Within DFT-HSE06, tetragonal Ga3AsBi2 (I-4m2) is found to have a calculated band gap of 0.00 eV. Within TASK, orthorhombic CaS2 (Immm) is found to have a hole mass (harmonic mean over directions) of 0.532 m_e. tetragonal Cs2TeCl4I2 (I4/mmm) (3 GPa) was studied in DFT-HSE06, where its calculated smallest direct gap equals 2.294 eV. tetragonal scheelite BiVO4 (I41/a) was studied in DFT-r2SCAN, where its mean electronic relative permittivity equals 6.457, its long-wavelength refractive index (mean over directions) equals 2.541 and its birefringence (extraordinary less ordinary index) equals -0.200. As measured, BiVO4 (phase not stated) has a refractive index of 2.45 (at 670 nm, mean index). Within HISS+SOC, trigonal SnSi2CGe2 (P3m1) is found to have a calculated band gap of 0.26 eV. famatinite-type In3GaAs4 was studied in DFT-r2SCAN, where its calculated band gap equals 0.22 eV. Experiment gives In0.75Ga0.25As (alloy, F-43m) a band gap of 0.57 eV (12 K, band-to-band photoluminescence peak). tetragonal ScBiSe (P4/nmm) was studied in DFT-HSE06, where its volume equals 25.3 Å³/atom. SrTiIrGa (F-43m) was studied in MACE-MPA-0 (machine-learned potential), where its longitudinal speed of sound in a polycrystal equals 3.739 km/s, its transverse speed of sound in a polycrystal equals 0.922 km/s and its elastic Debye temperature equals 119.3 K.